Computed values

r2SCAN meta-GGA predicts that RhP₂ in Pbca has a bulk modulus of 179 GPa.
r2SCAN meta-GGA gives orthorhombic CaHfO3 in Pnma a density of 6.98 g/cm³, an energy above competing phases of -38 meV/atom and a cohesive energy of 7.05 eV/atom.
optB86b-vdW predicts that Sn4Sb2Te in R-3m has a formation energy of -0.09 eV/atom.
HSE06 hybrid DFT predicts that Rb₂Al₄SnTe₈ in C2 has a computed least direct gap of 2.34 eV and a computed band gap with spin-orbit coupling of 1.94 eV.
r2SCAN meta-GGA gives Pd7Te3 in C2/m a bulk modulus of 108 GPa.
HSE06 hybrid DFT predicts that SmAcBe2O5 in Cc (remark: 4f levels left out) has a computed band gap of 5.92 eV.
r2SCAN+U gives a (011̄2) slab of delafossite AgCoO₂ in R3̄m (ISPIN = 1) an ionization potential of 5.17 eV.
r2SCAN meta-GGA predicts that the (10-17) surface of Sr2Ni5Ge3 in R-3m (no spin) has a surface energy of 1.23 J/m2.
AMSET without the carriers' screening of phonons (r2SCAN's bands fitted to HSE06's, with spin-orbit coupling) gives HgCd₂ZnSb₄ in I2₁2₁2₁ a Seebeck coefficient with 10¹⁹ holes per cm³ at 600 K by AMSET of 426 μV/K, a rate at which polar phonons scatter holes in the pure crystal at 600 K of 46.5 per ps and a share of polar phonons in the pure crystal's scattering of holes at 600 K of 48 %.
the Bethe-Salpeter equation for an X-ray absorption spectrum (on r2SCAN's bands) predicts that TaOBr₃ in P2₁/m has a cross-section at the first peak of the O K edge by the Bethe-Salpeter equation of 3.64 Mb.
r2SCAN meta-GGA predicts that Ba₇Ru₂O₁₂ in P2₁2₁2 has a shear modulus of 33 GPa and a Young's modulus of 86 GPa.
r2SCAN meta-GGA predicts that TaFe2Ru9Ga2Al4 in P-1 has a shear modulus of 123 GPa and a Young's modulus of 314 GPa.
DFT (PBEsol) predicts that Tc2OsC in P-6m2 has a formation energy of -0.09 eV/atom.
r2SCAN meta-GGA gives KAg₃Au₂ in P6/mmm a magnetic moment of 0.00 μB/atom.
r2SCAN meta-GGA predicts that Y₅RhAu₉ in I4 has a density of 12.46 g/cm³, an energy above competing phases of 29 meV/atom, a cohesive energy of 4.67 eV/atom and a states at Fermi level of 0.35 per eV per atom.
r2SCAN meta-GGA gives Li₅Ag₂CuMg₄Ge₄Te₁₆ in P4̄ a volume of 31.3 Å³/atom.
r2SCAN+U with the gap of HSE06, with independent particles predicts that Cu3ZrO4 in C2/m has a film's extinction coefficient k at 193 nm of 1.22 and a film's refractive index n at 193 nm of 1.96.
r2SCAN meta-GGA predicts that CoAsS in Pbca has a shear modulus of 114 GPa and a Young's modulus of 271 GPa.
r2SCAN meta-GGA gives Sc₃Rh₄Al in R3̄m a volume of 15.7 Å³/atom.
HSE06 hybrid DFT gives RbAu2PO4 in I-42d a computed least direct gap of 4.59 eV.
In the lab, V2O5 (Pmmn) shows a volume of 12.65 Å³/atom (diffraction). HSE06 hybrid DFT gives V₂O₅ in P4/n a volume of 14.0 Å³/atom.
r2SCAN meta-GGA gives CdGeN2 in Pna21 a volume of 13.2 Å³/atom.
r2SCAN meta-GGA predicts that Pd₃BeZn₂ in P4/mmm (spin-orbit: if heavy) has a phonon-limited resistivity at 300 K along the best direction in r2SCAN, with any correction for spin-orbit coupling of 3.50 μΩ cm, a ratio of the highest to the lowest resistivity by direction in r2SCAN, with any correction for spin-orbit coupling of 1.58, a phonon-limited resistivity at 77 K by Ziman's formula in r2SCAN, with any correction for spin-orbit coupling of 0.71 μΩ cm, a rise of the phonon-limited resistivity with temperature at 300 K in r2SCAN, with any correction for spin-orbit coupling of 0.376 % per K, a Drude lifetime of the electrons at 300 K in r2SCAN, with any correction for spin-orbit coupling of 21.0 fs and a plasma energy in r2SCAN, with any correction for spin-orbit coupling of 7.10 eV.
r2SCAN meta-GGA gives ordered YGa₀.₅Al₂.₅ in Amm2 a volume of 19.5 Å³/atom.
r2SCAN meta-GGA gives Ba3Ca4Ru in C2/m a root-mean-square Fermi velocity of 2.04 10⁵ m/s, a plasma frequency along a of 1.35 eV, a plasma frequency along b of 1.62 eV and a plasma frequency along c of 1.06 eV.
r2SCAN meta-GGA predicts that LiLuF4 in I41/amd has a static dielectric constant of 7.2.
AMSET without the carriers' screening of phonons (r2SCAN's bands fitted to HSE06's, with spin-orbit coupling) gives CdAs2Cl2 in R-3m (temperature: 900, bands: hse06, carriers: electrons, doping: 19) a share of polar phonons in the pure crystal's scattering of electrons at 900 K of 84 %, a rate at which polar phonons scatter electrons in the pure crystal at 900 K of 113.5 per ps, a conductivity with 10¹⁹ electrons per cm³ at 900 K by AMSET of 66 S/cm and a Seebeck coefficient with 10¹⁹ electrons per cm³ at 900 K by AMSET of -307 μV/K.
r2SCAN+U gives Tl2NiMnO6 in P21/c a shear modulus of 77 GPa and a Young's modulus of 203 GPa.
r2SCAN meta-GGA predicts that Be3CoS4 in I-42m has a shear modulus of 57 GPa and a Young's modulus of 141 GPa.
r2SCAN+U predicts that MoBO₃ in R3̄c has a strongest infrared line of 1232 cm⁻¹, a strength of the strongest infrared line of 2967 km/mol per formula unit, a strength per volume of all the infrared lines of 89.56 km/mol per Å³, a share of the strongest infrared line in the strength of all of 65 % and a highest vibration at Γ, without the longitudinal shift of 1267 cm⁻¹.
r2SCAN meta-GGA predicts that the (102) surface of NbO2 in I41/amd has a surface energy of 1.10 J/m2.
HSE06 hybrid DFT gives BNH2 in Pmc21 a computed band gap of 4.60 eV.